Benchmark for C8N4S3 (P21/c)

Volume. Calculations give 15.37 Å³/atom with r2SCAN+rVV10. Experiment gives 15.92 Å³/atom (150 K, diffraction).